{"formula": "orthorhombic Sr4C2Cl5", "sg": "Immm, no. 71", "xc": "r2SCAN+rVV10", "theoretical Eg [eV]": 0.00}
{"formula": "Sc2Hf5O13", "sg": "P1", "xc": "r²SCAN", "remark": "without LO-TO splitting", "highest optical phonon frequency at Γ [1/cm]": 740}
{"formula": "tetragonal Ta5Th2N9", "sg": "P4/mmm, no. 123", "xc": "r²SCAN", "atomic volume [A^3/atom]": 13.1}
{"formula": "ThFeNi2Pt2", "sg": "Cm", "xc": "r²SCAN", "ΔEf [eV/atom]": -0.54}
{"formula": "Sr2CaF6", "sg": "P-3m1", "xc": "DD-r2SCANH with spin-orbit coupling", "minimum direct energy gap less the fundamental gap with the dielectric-dependent hybrid DD-r²SCANH [eV]": 0.14}
{"formula": "beta-BeO2H2", "lab value": "volume = 7.38 Å³/atom (diffraction)", "xc": "PBE", "atomic volume [A^3/atom]": 7.5}
{"formula": "PrMgAl", "sg": "P-62m", "xc": "PBE", "density ρ [g/cm^3]": 4.11, "energy above the convex hull of competing phases [meV atom⁻¹]": -1, "DOS(EF) [per eV per atom]": 0.25}
{"formula": "orthorhombic In2NiGd", "sg": "Cmcm, no. 63", "xc": "r²SCAN", "atomic volume [A^3/atom]": 20.9}
{"formula": "PbBi2O4Br2", "sg": "C2/c", "xc": "HSE06", "theoretical Eg [eV]": 0.69}
{"formula": "orthorhombic ZrCl3", "sg": "Pmmn, no. 59", "case": "element: Zr", "xc": "r2SCAN+U+V (U and V by linear response)", "maximum local magnetic moment (r2SCAN+U+V) [μB]": 0.00}
{"formula": "orthorhombic TiSrO3", "sg": "Imma, no. 74", "lab value": "TiSrO3 (cubic perovskite, Pm-3m): smallest direct gap = 3.75 eV (Γ-Γ)", "xc": "PBE", "theoretical direct band gap [eV]": 1.92}
{"formula": "trigonal MgGd2Te4", "sg": "P-3m1, no. 164", "xc": "r²SCAN", "theoretical Eg [eV]": 1.22}
{"formula": "orthorhombic Ge2AsP3", "sg": "Pnma, no. 62", "case": "start: r²SCAN", "xc": "GW (G₀W₀@r2SCAN)", "theoretical Eg [eV]": 1.89}
{"formula": "tetragonal In2Tl2Sr", "sg": "I4/mmm, no. 139", "xc": "r²SCAN", "ΔEf [eV/atom]": -0.30}
{"formula": "tetragonal Li4SiS4", "sg": "P42/nmc, no. 137", "xc": "PBEsol", "magnetic moment per atom [μB per atom]": 0.00}
{"formula": "monoclinic K2Tl4C3O9", "sg": "Cm, no. 8", "xc": "r²SCAN", "atomic volume [A^3/atom]": 19.1}